First-principles data

TaWMo2Se8 (P3m1), +2% biaxial strain in the (0001) plane; PBE+D3(BJ); unit-cell parameter a: 3.383 Å; cell length c: 25.21 Å; mass per unit volume: 7.897 g/cm^3; mean nearest-neighbour distance: 2.561 Å; minimum first-shell coordination distance d_min of Mo: 2.549 Å; maximum distance from Mo to its first-shell neighbors: 2.550 Å
FePt2CuO4 (No. 12), +1.5% (010) biaxial strain; PBE; unit-cell parameter a: 12.46 Å; unit-cell edge length b: 2.784 Å; cell length c: 5.320 Å; mass per unit volume: 10.47 g/cm^3; mean nearest-neighbour distance: 1.960 Å; minimum first-shell coordination distance d_min of Fe: 1.916 Å
Bi4NO4Br (C2/m); PBEsol; unit-cell parameter a: 11.84 Å; unit-cell edge length b: 3.596 Å; cell length c: 8.529 Å; mass per unit volume: 9.229 g/cm^3; mean nearest-neighbour distance: 2.310 Å; β (conventional cell): 99.92 degrees
D022 TiAl3 (I4/mmm), -2.4% uniaxial strain along [110]; PBE; unit-cell parameter a: 3.800 Å; cell length c: 8.656 Å; mass per unit volume: 3.423 g/cm^3; mean nearest-neighbour distance: 2.654 Å; minimum first-shell coordination distance d_min of Al: 2.654 Å; maximum distance from Al to its first-shell neighbors: 2.880 Å [experiment: unstrained TiAl3 (tI8, I4/mmm): a = 3.85 Å; unstrained TiAl3 (I4/mmm): density = 3.3 g/cm³]
Zn2HgCd5Se8 (No. 156), +2% [0001] uniaxial strain; PBE; unit-cell parameter a: 4.277 Å; cell length c: 28.90 Å; mass per unit volume: 5.532 g/cm^3; mean nearest-neighbour distance: 2.627 Å; minimum first-shell coordination distance d_min of Cd: 2.668 Å; maximum distance from Cd to its first-shell neighbors: 2.707 Å
VCaAsO6 (No. 8), -1% (001) biaxial strain; r2SCAN; unit-cell parameter a: 10.25 Å; unit-cell edge length b: 3.672 Å; cell length c: 6.945 Å; mass per unit volume: 3.425 g/cm^3; mean nearest-neighbour distance: 1.765 Å; minimum first-shell coordination distance d_min of O: 1.624 Å
α-Si3N4 (P31c); PBEsol; unit-cell parameter a: 7.771 Å; cell length c: 5.633 Å; mass per unit volume: 3.163 g/cm^3; mean nearest-neighbour distance: 1.732 Å [experiment: a = 7.753, c = 5.618 Å (α, X-ray diffraction), density = 3.2 g/cm³ (α, ceramic, hot pressed)]
Cr2TeO6 (No. 136), -0.75% (001) biaxial strain; PBE (remark: not the ground state); unit-cell parameter a: 4.561 Å; cell length c: 9.194 Å; mass per unit volume: 5.689 g/cm^3; mean nearest-neighbour distance: 1.969 Å; minimum first-shell coordination distance d_min of Te: 1.965 Å; maximum distance from Te to its first-shell neighbors: 1.969 Å [experiment: unstrained Cr2TeO6 (P42/mnm): a = 4.546, c = 9.014 Å (diffraction)]
SnAl4Cu4Pd (No. 8); PBEsol; unit-cell parameter a: 12.33 Å; unit-cell edge length b: 4.157 Å; cell length c: 7.018 Å; mass per unit volume: 6.580 g/cm^3; mean nearest-neighbour distance: 2.482 Å; β (conventional cell): 124.5 degrees
BiRbO2 (No. 15); PBE; unit-cell parameter a: 8.208 Å; unit-cell edge length b: 8.871 Å; cell length c: 6.094 Å; mass per unit volume: 5.914 g/cm^3; mean nearest-neighbour distance: 2.297 Å; β (conventional cell): 124.3 degrees [experiment: a = 8.062, b = 8.389, c = 5.981 Å (single crystal, single-crystal diffraction, on the paper's own axes)]
Ti2ZrPb3O9 (No. 99); PBEsol; unit-cell parameter a: 3.947 Å; cell length c: 12.65 Å; mass per unit volume: 8.026 g/cm^3; mean nearest-neighbour distance: 2.039 Å
LaBrCl2 (Pm); PBEsol; unit-cell parameter a: 7.500 Å; unit-cell edge length b: 4.358 Å; cell length c: 7.592 Å; mass per unit volume: 4.422 g/cm^3; mean nearest-neighbour distance: 2.952 Å; β (conventional cell): 118.7 degrees